Computed values

[MN15-L] Fe3IrSi4 in R3: near-Fermi-level density of states (DOS, window half-width ≈ 0.2 eV) = 0.527 states/eV per atom, DOS spin polarization near EF = -50.12 %, maximum local spin moment = 1.669 μB
[LDA] MgAu2Ga in Fm-3m: near-Fermi-level density of states (DOS, window half-width ≈ 0.2 eV) = 0.299 states/eV per atom
[LDA (VWN)] AlB2-type chromium diboride in P6/mmm: near-Fermi-level density of states (DOS, window half-width ≈ 0.2 eV) = 0.871 states/eV per atom, mean Fermi velocity ⟨vF⟩ = 2.791 10⁵ m/s, DOS spin polarization near EF = 42.64 %, maximum local spin moment = 0.359 μB [measured: ordered moment = 0.5 μB (hexagonal C32 (AlB2-type), single crystal, for Cr, neutron scattering)]
[rev-vdW-DF2] molybdenum diphosphide (MoP2) in C2/m, uniaxial strain ε = +1.2% along [001]: near-Fermi-level density of states (DOS, window half-width ≈ 0.2 eV) = 0.234 states/eV per atom
[LDA] FePtSe in P-3m1, on the lattice of FeNiSe: near-Fermi-level density of states (DOS, window half-width ≈ 0.2 eV) = 0.792 states/eV per atom, DOS spin polarization near EF = -3.62 %, maximum local spin moment = 0.936 μB
[PBEsol] Cd2O3Sn in P-3m1: near-Fermi-level density of states (DOS, window half-width ≈ 0.2 eV) = 0.137 states/eV per atom
[TPSS] Co4Sc3Ta in P4/mmm, (001) in-plane biaxial strain of +1%: near-Fermi-level density of states (DOS, window half-width ≈ 0.2 eV) = 0.955 states/eV per atom
[PBEsol] C2Hf3Mo2N3 in R3m: near-Fermi-level density of states (DOS, window half-width ≈ 0.2 eV) = 0.442 states/eV per atom
[PBEsol] AuMo2 in I4/mmm: near-Fermi-level density of states (DOS, window half-width ≈ 0.2 eV) = 0.735 states/eV per atom, mean Fermi velocity ⟨vF⟩ = 5.486 10⁵ m/s
[BLYP] FeMn4Pd in Amm2 (remark: doubtful): near-Fermi-level density of states (DOS, window half-width ≈ 0.2 eV) = 1.063 states/eV per atom, DOS spin polarization near EF = -2.81 %, maximum local spin moment = 1.904 μB
[r²SCAN] TaWIrPt5 in Amm2, on the lattice of TaWIrCo5: near-Fermi-level density of states (DOS, window half-width ≈ 0.2 eV) = 0.549 states/eV per atom, VRH shear modulus G = 252.3 GPa, VRH-averaged elastic modulus E = 689.1 GPa, νH = 0.365, isotropic aggregate VP = 6.716 km/s, transverse sound velocity vt of the polycrystalline aggregate = 3.092 km/s
[r2SCAN+rVV10] Co3Rh in P-6m2, under uniaxial strain of +1% in the [0001] direction, other dimensions fixed: near-Fermi-level density of states (DOS, window half-width ≈ 0.2 eV) = 0.788 states/eV per atom, mean Fermi velocity ⟨vF⟩ = 3.865 10⁵ m/s, DOS spin polarization near EF = -60.99 %, maximum local spin moment = 1.935 μB